First-principles data

CaSnO3 (C2/c) was studied in DFT (r2SCAN), where its volume per atom equals 12.5 Å^3/atom. When CaSnO3 (Pm-3m) is measured, the volume is 10.97 Å³/atom (diffraction).
B2 Pd1 Rh3 (Pm) was studied in DFT (r2SCAN), where its volume per atom equals 12.1 Å^3/atom.